We ran HSE06+D3 on ScI₃ (space group #148) (-1.5% biaxial strain in the (0001) plane) (remark: without LO-TO splitting) and found that its maximum zone-center phonon frequency (no LO-TO splitting) is 267 cm-1.

We ran PBEsol on Mg₂AgZn₂Hg (space group #12) (+2.25% biaxial strain in the (001) plane, other dimensions held) (remark: without LO-TO splitting) and found that its maximum zone-center phonon frequency (no LO-TO splitting) is 232 cm-1.

We ran SevenNet-l3i5 (machine-learned potential) on ordered Si₀.₅Ge₀.₁₂₅Sn₀.₃₇₅ (space group #8) (-2% uniaxial strain along [100]) (remark: without LO-TO splitting) and found that its maximum zone-center phonon frequency (no LO-TO splitting) is 421 cm-1.

We ran PET-OMat-S (machine-learned potential) on CsCl-type IrAl (remark: without LO-TO splitting) and found that its maximum zone-center phonon frequency (no LO-TO splitting) is 279 cm-1.

When ordered Cd₀.₄Zn₀.₆Se (space group #160) is calculated with PBEsol (remark: without LO-TO splitting), the maximum zone-center phonon frequency (no LO-TO splitting) is 233 cm-1.

We ran PBEsol on ordered In₀.₂Al₀.₈P (space group #44) (+4.5% shear strain between [100] and [001]) (remark: without LO-TO splitting) and found that its maximum zone-center phonon frequency (no LO-TO splitting) is 446 cm-1.

When ZnGeO3 (space group Amm2) (+2.4% uniaxial strain along [010]) is calculated with r2SCAN+D3(BJ)-ATM (remark: without LO-TO splitting), the maximum zone-center phonon frequency (no LO-TO splitting) is 824 cm-1.

We ran SevenNet-l3i5 (machine-learned potential) on SbB3P2As2 (space group P3m1) (remark: without LO-TO splitting) and found that its maximum zone-center phonon frequency (no LO-TO splitting) is 730 cm-1.

When InPO₄ (space group #65) is calculated with SevenNet-l3i5 (machine-learned potential) (remark: without LO-TO splitting), the maximum zone-center phonon frequency (no LO-TO splitting) is 797 cm-1.

When CaIrSn (space group #129) is calculated with PBEsol (remark: without LO-TO splitting), the maximum zone-center phonon frequency (no LO-TO splitting) is 207 cm-1.

We ran PBEsol on Pt2Si (space group I4/mmm) (+3.6% shear strain between [110] and [001]) (remark: without LO-TO splitting) and found that its maximum zone-center phonon frequency (no LO-TO splitting) is 358 cm-1.

When KNaZn₂P₂ (space group #99) (on the lattice of RbNaZn2P2) is calculated with HSE06 (remark: without LO-TO splitting), the maximum zone-center phonon frequency (no LO-TO splitting) is 292 cm-1.

When AgCu₅ (space group #123) (at 20 GPa) is calculated with BEEF-vdW (remark: without LO-TO splitting), the maximum zone-center phonon frequency (no LO-TO splitting) is 289 cm-1.

We ran PBEsol on Ge5Si3C2 (space group R3m) (remark: without LO-TO splitting) and found that its maximum zone-center phonon frequency (no LO-TO splitting) is 630 cm-1.

Experimentally, BeO (bromellite, P63mc) at ambient pressure has a highest zone-centre phonon of 1097 cm⁻¹ (Raman). We ran PBEsol on BeO (space group F-43m) (at 4 GPa) (remark: without LO-TO splitting) and found that its maximum zone-center phonon frequency (no LO-TO splitting) is 745 cm-1.

When Pb₂TeCl₂ (space group #166) is calculated with rVV10 (remark: without LO-TO splitting), the maximum zone-center phonon frequency (no LO-TO splitting) is 171 cm-1.

We ran CHGNet 0.3.0 (machine-learned potential) on Ba₂RuZnO₆ (space group #225) (remark: not the ground state; without LO-TO splitting) and found that its maximum zone-center phonon frequency (no LO-TO splitting) is 659 cm-1.

We ran HSE06 on BeHg₂MgTe₄ (space group #82) (remark: without LO-TO splitting) and found that its maximum zone-center phonon frequency (no LO-TO splitting) is 430 cm-1.

We ran PET-OMat-S (machine-learned potential) on ZrGe₂C₃ (space group #44) (remark: without LO-TO splitting) and found that its maximum zone-center phonon frequency (no LO-TO splitting) is 679 cm-1.

We ran HSE06+D3 on O (space group P42/mnm) (at 3 GPa) (remark: without LO-TO splitting) and found that its maximum zone-center phonon frequency (no LO-TO splitting) is 1750 cm-1.

When Sc₄PdNi₂Cu (space group #166) (+1.5% shear strain between [0001] and [1-100]) is calculated with r2SCAN (remark: without LO-TO splitting), the maximum zone-center phonon frequency (no LO-TO splitting) is 263 cm-1.

When BaB₂GeO₆ (space group #148) is calculated with r2SCAN (remark: without LO-TO splitting), the maximum zone-center phonon frequency (no LO-TO splitting) is 1240 cm-1.

We ran r2SCAN on Sr₂CuInO₃S (space group #129) (+1.6% biaxial strain in the (001) plane) (remark: without LO-TO splitting) and found that its maximum zone-center phonon frequency (no LO-TO splitting) is 616 cm-1.

In the lab, CdGa2Se4 (I-4) shows a highest zone-centre phonon of 257 cm⁻¹ (single crystal, room-temperature Raman). We ran PET-OMat-S (machine-learned potential) on CdGa₂Se₄ (space group #111) (remark: without LO-TO splitting) and found that its maximum zone-center phonon frequency (no LO-TO splitting) is 255 cm-1.